{"compound": "Cl2 Se1 Sr2", "space_group": "P-3m1", "system": "temperature: 300", "method": "Boltzmann equation in PET-MAD, on a structure that the potential relaxed and DFT didn't", "mean lattice thermal conductivity at 300 K by the Boltzmann equation in a learned potential [W/(m K)]": 1.71, "lattice thermal conductivity in its best direction at 300 K by the Boltzmann equation in a learned potential [W/(m K)]": 1.79, "lattice thermal conductivity in its worst direction at 300 K by the Boltzmann equation in a learned potential [W/(m K)]": 1.55, "ratio of the best direction's lattice thermal conductivity to the worst's at 300 K by the Boltzmann equation in a learned potential": 1.16, "mean lattice thermal conductivity with one isotope of each element at 300 K by the Boltzmann equation in a learned potential [W/(m K)]": 1.73, "mean width of the phonons, as a share of their frequency, at 300 K by the Boltzmann equation in a learned potential [%]": 3.8}
{"compound": "B2 C1 V2", "space_group": "R-3m", "system": "compare: mixture", "method": "RPBE", "band gap in RPBE [eV]": 0.00}
{"compound": "ordered Ge0.5Si0.5S2", "space_group": "I222", "method": "r2SCAN+rVV10", "computed band gap [eV]": 2.5}
{"compound": "F6 P1 Rb1", "space_group": "P63/mmc", "method": "r²SCAN", "computed band gap [eV]": 8.5}
{"compound": "K2 O6 Ru1 Sb1", "space_group": "R-3", "method": "r²SCAN", "lead of parallel spins over the best other order [meV per magnetic atom]": -259}
{"compound": "Ir2Se2BrCl", "space_group": "P2/m", "method": "r2SCAN+rVV10", "density [g/cm³]": 8.47, "cohesive energy [eV/atom]": 4.34}
{"compound": "Ag1 N1 O3", "space_group": "I-4", "experiment": "Ag1 N1 O3 (Pbca): volume = 12.97 Å³/atom (diffraction)", "method": "r2SCAN+rVV10", "volume [Å³ per atom]": 12}
{"compound": "F6 N1 Y3", "space_group": "Fd-3m", "method": "r²SCAN", "computed band gap [eV]": 3.6}
{"compound": "C1 Cl2 La2", "space_group": "R-3m", "method": "r2SCAN+D4", "volume [Å³ per atom]": 26}
{"compound": "ordered Na0.8Li0.2F", "space_group": "I4/mmm", "method": "PBE", "formation energy [eV per atom]": -2.7}
{"compound": "F2 Li1 O2 P1", "space_group": "P-421m", "method": "rev-vdW-DF2", "net magnetic moment [μB per atom]": 0.0}
{"compound": "Co2 O4 Ti1", "space_group": "R3m", "method": "r2SCAN+U+rVV10", "volume [Å³ per atom]": 11}
{"compound": "Ba2 Cr1 F6 Mo1", "space_group": "I4/mmm", "method": "PBE", "net magnetic moment [μB per atom]": 0.0}
{"compound": "As2 Cu1 Li2 Sc1", "space_group": "P3m1", "method": "HSE06", "computed band gap [eV]": 0.1}
{"compound": "CsAg2Sb", "space_group": "I41/amd", "method": "r²SCAN", "volume [Å³ per atom]": 39}
{"compound": "LiMnPO4", "space_group": "Pna21", "method": "r2SCAN+U", "net magnetic moment [μB per atom]": 0.0}
{"compound": "Al3 Au1 Th2", "space_group": "P6/mmm", "method": "r²SCAN", "net magnetic moment [μB per atom]": 0.0}
{"compound": "Cl6 Rb4 Sn1", "space_group": "R-3c", "method": "r2SCAN+rVV10", "net magnetic moment [μB per atom]": 0.0}
{"compound": "Cs1 I3 In1", "space_group": "R-3", "method": "r2SCAN+rVV10", "net magnetic moment [μB per atom]": 0.0}
{"compound": "Cu3 Lu1 S4 Zn1", "space_group": "Cc", "method": "r²SCAN", "density [g/cm³]": 5.76, "cohesive energy [eV/atom]": 4.16}
{"compound": "F6 Na1 Pd1", "space_group": "R-3", "method": "r²SCAN", "formation energy [eV per atom]": -1.7}
{"compound": "F4 Fe1 Rb1", "space_group": "P-6m2", "method": "r2SCAN+U", "computed band gap [eV]": 4.3}
{"compound": "Ru3 Sb2 Si1 Ti3", "space_group": "P-62m", "method": "r²SCAN", "density [g/cm³]": 8.16, "cohesive energy [eV/atom]": 5.32, "states at Fermi level [per eV per atom]": 0.81}
{"compound": "Ga3 V5", "space_group": "I4/mcm", "method": "PBE", "shear modulus [GPa]": 81, "Young's modulus [GPa]": 208}
{"compound": "HB2O2", "space_group": "Fdd2", "method": "PBE", "volume [Å³ per atom]": 29}
{"compound": "As2 Cu1 Mn2 Na1", "space_group": "I41md", "method": "r²SCAN", "net magnetic moment [μB per atom]": 0.0}
{"compound": "Cs2 N4 Ti1 W1", "space_group": "I-4", "method": "PBE", "density [g/cm³]": 5.54, "energy above competing phases [meV/atom]": -45, "cohesive energy [eV/atom]": 5.34}
{"compound": "La2 O6 Ti1 Zn1", "space_group": "R-3", "method": "HSE06", "net magnetic moment [μB per atom]": 0.0}
{"compound": "Ag1 Pt2 Si1", "space_group": "Cmcm", "method": "r²SCAN", "formation energy [eV per atom]": -0.5}
{"compound": "perovskite CuSeO3", "experiment": "saturation moment per atom = 0.16 μB (powder, SQUID magnetometry in 1 T); CuSeO3 (monoclinic, P21/c): ordered moment = 0.46 μB (for Cu, 1.5 K, neutron diffraction)", "method": "r2SCAN+rVV10", "largest atomic moment [μB]": 0.67, "magnetisation [T]": 0.20, "lead of parallel spins over the best other order [meV per magnetic atom]": 4}
{"compound": "H6 O6 Sc1 Y1", "space_group": "R-3", "method": "DD-r2SCANH with spin-orbit coupling", "computed band gap [eV]": 8.8}
{"compound": "C1 K1 N1 O1", "space_group": "R-3c", "method": "r2SCAN+rVV10", "computed band gap [eV]": 5.3}